Simulation summary

Formula  Space group  Theory  Remark  Energy of formation [eV/atom]  experiment
Ti6CON  P42nm  DFT (r2SCAN)  -  -1.43  -
Ti2Ni12AlGa  I4/mmm  r2SCAN+rVV10  -  -0.42  -
La3CePt16In4  P-43m  hybrid DFT (HSE06)  doubtful: it includes the strain energy of another functional's geometry  -0.97  -
SnGe4Si  Cm  r2SCAN+rVV10  doubtful: it includes the strain energy of another functional's geometry  0.05  -
K2HOCl  P21/m  PBEsol+D3(BJ)  doubtful: it includes the strain energy of another functional's geometry  -1.70  -
Y5Sn3  I4/mcm  SevenNet-l3i5 (machine-learned potential)  -  -0.72  Y5Sn3 (P63/mcm): formation enthalpy = -582.4 kJ/mol (calorimetry)
Li2TiTeO6  R3  MACE-MPA-0 (machine-learned potential)  -  -2.16  -
Pt3Te8  R-3  rVV10  doubtful: it includes the strain energy of another functional's geometry  -0.19  -
NaHgPbSb  F-43m  DFT-PBEsol  -  -0.18  -
RhCu3Ga3  P63/m  DFT-PBEsol  -  -0.27  -
ScAg4  I4/m  SevenNet-0 (machine-learned potential)  -  -0.21  -
Ba6PN2  C2/m  DFT (r2SCAN)  -  -0.70  -
Sc2Cu6Ge  C2/m  OFR2  doubtful: it includes the strain energy of another functional's geometry  -0.24  -
Pd4Fe3Pt5Co4Ni4  I4mm  DFT (r2SCAN)  doubtful: it includes the strain energy of another functional's geometry  -0.09  -
K4Pd2H6BrCl  Imm2  DFT-PBEsol  -  -0.62  -
La2SeF2Cl2  R-3m  rVV10  -  -3.17  -